Simulation summary

rhombohedral cadmium [R3̄m] / SevenNet-l3i5 (machine-learned potential) / cell volume per atom: 22.7 Å^3/atom [experimental value: Cd (P63/mmc): volume 21.59 Å³/atom (diffraction)]
hexagonal chromium disilicide, -1.2% uniaxial strain along [0001] / DFT (PBE) / cell volume per atom: 11.8 Å^3/atom [experimental value: unstrained CrSi2 (P6422): volume 12.02 Å³/atom (diffraction)]
antiperovskite Sc₃BIn / MACE-MPA-0 (machine-learned potential) / cell volume per atom: 20.1 Å^3/atom [experimental value: volume 18.96 Å³/atom (diffraction)]
cubic NaTaO3 [Pm-3m], -3% uniaxial strain along [001] / SevenNet-0+D3(BJ) (machine-learned potential) / cell volume per atom: 12.2 Å^3/atom [experimental value: unstrained NaTaO3 (Pm-3m): volume 12.15 Å³/atom (diffraction)]
Si3Sn [Fm-3m] / PW91 / cell volume per atom: 18.4 Å^3/atom
GaIn2N3 [Cmcm] / PET-MAD-S 1.6 (machine-learned potential) / cell volume per atom: 13.5 Å^3/atom
tetragonal Hg1 Pb2 Sn2 Te5 [P4mm], +2% biaxial strain in the (001) plane / DFT (r2SCAN) / cell volume per atom: 32.9 Å^3/atom
orthorhombic Al2 Ga1 N3 [C222], at 7.5 GPa / DFT (r2SCAN) / cell volume per atom: 10.4 Å^3/atom
trigonal Al1 As1 Ga1 N1 [P3m1] / DFT (PBE) / cell volume per atom: 16.9 Å^3/atom
rhombohedral Cd1 Mn1 Se2 [R3̄m], +2.4% biaxial strain in the (0001) plane / DFT (LDA) / cell volume per atom: 20.6 Å^3/atom
orthorhombic Ge4 Si3 Sn1 [Amm2], +2.4% uniaxial strain along [010] / MACE-MPA-0 (machine-learned potential) / cell volume per atom: 23.6 Å^3/atom
trigonal Ni1 O6 Zn5 [P3m1], -1% biaxial strain in the (0001) plane / rigid-ion Morse (force field) / cell volume per atom: 11.6 Å^3/atom